Calculated properties

crystal & symmetry & case & method & remark & result & measured \\
\hline
KYS$_{2}$ & R-3m, rhombohedral & - & PET-MAD-S 1.6 (machine-learned potential) & - & volume 25.9 Å³/atom & volume = 25.54 Å³/atom (293 K, diffraction) \\
CdZnSiO$_{4}$ & I2$_{1}$2$_{1}$2$_{1}$, orthorhombic & N-on-O substitution (site 2 of 2), site fraction 1/16 & DFT-PBEsol & - & net spin moment of the cell 1 μB; largest spin moment on one atom 0.522 μB & - \\
ordered InSe$_{0.5}$S$_{0.5}$ & C2/m, monoclinic & isolated sheet, 1 ML & PBE+D3(BJ) & - & ionization energy 5.61 eV & - \\
ordered AlAs$_{0.5}$Sb$_{0.5}$ & R3m, rhombohedral & (11-20) face, t$_{film}$ = 8.5 Å & DFT-PBE & - & calculated smallest direct gap 1.313 eV & - \\
CsCl-type ScCd & - & (110) face, t$_{film}$ = 12.3 Å & DFT-PBE & - & density of states within about 0.2 eV of the Fermi level 1.224 states/eV per atom & - \\
Nb$_{3}$CN$_{2}$ & P-6m2, hexagonal & neutral N on the C site, 24-atom supercell, referenced to the pure elements & DFT-r2SCAN & - & formation energy -2.12 eV & - \\
Ge$_{2}$SbAuTe$_{5}$ & P3m1, trigonal & As-on-Te substitution (next to 6 Ge), site fraction 1/20 & DFT-r2SCAN & doubtful: it includes the strain energy of another functional's geometry & substitution energy 0.37 eV & - \\
FeCo2 & - & (0001) film, about 12 Å thick ({111} on the underlying cubic axes), with Pt for the outermost Co & rSCAN & - & work function 5.13 eV & - \\
MoSe$_{2}$ & - & vanadium-on-Mo substitution in a sheet, 25% V substitution & DFT (LDA) & - & work function 5.52 eV & - \\
Nb & - & (110) face, t$_{film}$ = 9.2 Å & SCAN & doubtful: it includes the strain energy of another functional's geometry & surface energy 2.16 J/m2 & Nb (Im-3m): mean surface energy = 2.1 J/m² (high temperature, printed temperature unit doubtful) \\
Ta2O5 & Cmmm & (010) surface, 6.5 Å film & DFT-PBEsol & - & ionization energy 5.64 eV & - \\
ordered TiSe$_{0.5}$S$_{0.5}$ & P-6m2, hexagonal & (11-20) face, t$_{film}$ = 6.6 Å & vdW-DF-cx & - & work function 3.74 eV & - \\
SnPbSi3CGe4 & Cm & (010) surface, 5.8 Å film & PW91 & doubtful: it includes the strain energy of another functional's geometry & surface energy 0.63 J/m2 & - \\
Ru$_2$Cl$_3$Br$_3$ & Amm2 & neutral V$_{\mathrm{Br}}$ defect (site 2 of 2), vs. pure elements, 32 atoms/cell & rVV10 & - & formation energy 2.40 eV & - \\
Zn$_{2}$HfSnO$_{6}$ & R3, rhombohedral & Cd-on-Zn substitution (site 2 of 2), site fraction 1/8 & DFT-r2SCAN & - & lattice constant a 5.310 Å; lattice constant c 14.21 Å; mean distance from the doped site to its 3 nearest neighbours 2.162 Å; change in volume per atom 1.486 % & - \\
tetragonal gamma-LiAlO$_{2}$ & - & (001) face, t$_{film}$ = 9.4 Å & revTPSS & - & ionization energy 6.32 eV & - \\
Ni$_{2}$B & I4/mcm, tetragonal & (101) face, t$_{film}$ = 6.4 Å & vdW-DF-cx & - & density of states within about 0.2 eV of the Fermi level 0.655 states/eV per atom & - \\
hexagonal close-packed Y & - & (11-20) face, t$_{film}$ = 5.4 Å & PET-OMat-S (machine-learned potential) & - & surface energy 0.94 J/m2 & - \\
ThAu$_{2}$Al$_{2}$ & Cmme, orthorhombic & - & DFT-r2SCAN & - & density of states within about 0.4 eV of the Fermi level 0.377 states/eV per atom & - \\
CdGeZn2Sn2O8 & C2/m & - & optB88-vdW & - & volume 13.4 Å³/atom & - \\
ordered Ge$_{0.75}$Si$_{0.25}$O$_{2}$ & Cmmm, orthorhombic & Bi-on-Ge substitution (site 1 of 2), site fraction 1/6 & PBE+D3(BJ) & doubtful & net spin moment of the cell 0.250 μB; largest spin moment on one atom 0.036 μB & - \\
ordered GaSe$_{0.5}$S$_{0.5}$ & P-6m2, hexagonal & Zn-on-Ga substitution (next to 1 Ga and 3 Se), site fraction 1/16 & PBE+D3(BJ) & - & substitution energy 0.97 eV & - \\
Li$_{2}$TiO$_{3}$ & Immm, orthorhombic & neutral Ti on the Li site, 30-atom supercell, referenced to the pure elements & PET-OMat-S (machine-learned potential) & - & formation energy -0.26 eV & - \\
TaNb3 & Fm-3m & (110) surface, 4.7 Å film & WC & - & work function 4.80 eV & - \\